Calculated properties

Formula & Space group & Case & measured & Theory & Remark & Calculated lowest direct bandgap [eV] \\
\hline
Li₂NaF₃ & No. 71 & - & - & PBEsol & - & 7.470 \\
Sc₂Si₃N₄O₃ & No. 113 & - & - & PBE0 & - & 5.066 \\
moissanite-6H (SiC) & - & - & SiC (cubic, F-43m): smallest direct gap = 6.0 eV (300 K) & PBEsol & - & 3.028 \\
anatase-type ZrO₂ & No. 141 & uniaxial [001] strain of +1.5% & unstrained ZrO2 (monoclinic, P21/c): smallest direct gap = 5.3 eV (electron energy loss spectroscopy) & PBEsol & - & 4.163 \\
ordered In₀.₂₅Ga₀.₅Al₀.₂₅Sb & No. 8 & - & - & LDA & doubtful: the gap is so narrow that the bands may be crossed or inverted & 0.104 \\
W3MoSe4Te4 & P3m1 & -3% biaxial strain in the (0001) plane & - & HSE06@PBE & - & 1.456 \\
ordered Sc₀.₅Al₀.₅N & No. 156 & under an applied pressure of 5 GPa & - & r2SCAN & - & 3.678 \\
Sc2Ge2Se2S3 & P3m1 & - & - & HSE06 & - & 1.316 \\
SnHfPb₂O₆ & No. 123 & under an applied pressure of 20 GPa & - & revTPSS & - & 2.512 \\
cubic AlLaO₃ & - & - & AlLaO3 (perovskite, R-3c): band gap = 5.6 eV & HSEsol & - & 4.933 \\
α-BeBr₂ & - & - & - & PBE+D3(BJ) & - & 5.499 \\
Y₂NF₂Br & No. 187 & under an applied pressure of 4.5 GPa & - & HSE06@PBE & - & 4.089 \\
PtRb₂S₂ & No. 71 & (001)-plane biaxial strain: -1.5% & - & HSE06@PBE & - & 3.018 \\
cubic ZrMgF₆ & - & under an applied pressure of 10 GPa & - & PBE & - & 7.144 \\
HfAl₂BaO₆ & No. 123 & - & - & MS2 & - & 2.692 \\
ordered Sr₀.₅Ca₀.₅O & No. 123 & - & - & r2SCAN0 & - & 5.995 \\
AlGa₅P₃As₃ & No. 25 & uniaxial [001] strain of -2% & - & PBEsol & - & 1.093 \\
BiPTa₂O₄Te₄ & No. 8 & - & - & LAK & - & 0.525 \\
ordered CdSe₀.₅Te₀.₅ & No. 156 & - & - & HSEsol & - & 0.861 \\
ordered Mg₂Ge₀.₅Si₀.₅O₄ & No. 156 & uniaxial [0001] strain of +1.6% & - & PBE & - & 3.814 \\
WSSe & No. 187 & at the lattice parameters of ReSSe & WSSe (alloy, P63/mmc): optical gap = 1.77 eV (1 layer, micro-photoluminescence peak) & r2SCAN+rVV10 & - & 1.420 \\
3R-MoS2 & R3m & - & - & PBE0@PBE & - & 3.000 \\
InAlN2 & R-3m & - & Al0.5In0.5N (alloy, wurtzite, P63mc): optical gap = 2.56 eV (film, sputtered on sapphire, degenerate n-type 10^20-10^21 cm-3, Burstein-Moss shifted) & HSE06@PBE & - & 3.533 \\
GaAl3N4 & P3m1 & - & Al0.75Ga0.25N (alloy, wurtzite, P63mc): band gap = 5.25 eV (film, 300 K, deep-UV photoluminescence) & r2SCAN & - & 3.900 \\